DFT results

MoPt₂SiGe₂(1 1 0) surface (Pmc2₁), 9.9 Å film by HISS → work function 4.85 eV
FeCo2NiB4 (Pm), Al substituting for B (site 3 of 4), 1 in 16 by BLYP (remark: doubtful: it includes the strain energy of another functional's geometry) → substitution energy 1.69 eV
Ta₅Ru(0 1 0) surface (Cmmm), 6.8 Å film by LDA (remark: doubtful: it includes the strain energy of another functional's geometry) → surface energy 3.30 J/m2
Zr₃PtPd₂Al₃ (P6̄2m) by r²SCAN → volume 17.7 Å³/atom
CdPbO3 (R-3), (10-11) surface, 9.3 Å film by r²SCAN → electron affinity 6.01 eV
Cs3KAg2SbAs (Pm) by PBEsol → formation energy -0.37 eV/atom
WMo₃SSe₇ (P3m1), neutral Mo-on-Se antisite defect (Mo_Se) (site 3 of 7), 36-atom cell, from the pure elements by PET-OMat-S (machine-learned potential) (remark: doubtful: it includes the strain energy of another functional's geometry) → formation energy 4.71 eV
WSTe, Bi substituting for Te in a sheet, 1 in 12 by HSE06 (remark: doubtful) → electron affinity 4.54 eV
AgPbI₃ (Cmc2₁) by LDA → mean electron effective mass 0.48 m_e
K₂LaReN₄(1 0 0) surface (I4̄), 9.1 Å film by r²SCAN → surface energy 0.54 J/m2
Ag₃PS₄ (Pmn2₁) by DD-r2SCANH → computed widest gap near the Fermi level 2.423 eV, computed gap between filled and empty levels 2.423 eV; vs experiment: optical gap 2.43 eV (at room temperature, by diffuse reflectance)
ThRhSb (F4̄3m) by HSE06 → computed band gap 1.21 eV
SrAl₄Ga₂ (Pmm2) by rSCAN → density of states within about 0.4 eV of the Fermi level 0.277 states/eV per atom
IrCo₅ (Cm) by PBEsol → volume 11.1 Å³/atom
BaCu₂O₂ (I4₁/amd) by HSE06 → computed band gap 2.69 eV
HfNb6Mo2 (C2/m), (001) surface, 9.3 Å film by HSE06 → density of states within about 0.2 eV of the Fermi level 0.673 states/eV per atom
Pb4SnS3Se2 (Cm), P substituting for Se (next to 6 Pb), 1 in 6 by r2SCAN+SOC (remark: doubtful: it includes the strain energy of another functional's geometry) → substitution energy 1.74 eV
SnPO3F (P21/c), sheet, 1 layer by r²SCAN → ionization energy 6.92 eV
Sn₄S₃SeTe₄ (P3m1) by GAM → density of states within about 0.4 eV of the Fermi level 0.287 states/eV per atom
Ba₂Mg₁₇ (R3̄m), neutral missing Mg atom (v_Mg) (12-fold site), 38-atom cell, Ba-rich by vdW-DF-cx (remark: doubtful: it includes the strain energy of another functional's geometry) → formation energy 1.04 eV
Ag₂SbF₈(0 1 0) surface (C2/m), 7.7 Å film by HSE06 → computed band gap 0.00 eV
powellite (CaMoO₄), Ni incorporated on the Mo sublattice (Ni_Mo), 1 in 4 by optB88-vdW → net spin moment of the cell 4 μB, largest spin moment on one atom 1.394 μB
InSiO₃ (P3̄1m) by PBEsol → bulk modulus 127 GPa
MgZn2O3 (Pmn21) by r²SCAN → volume 11.8 Å³/atom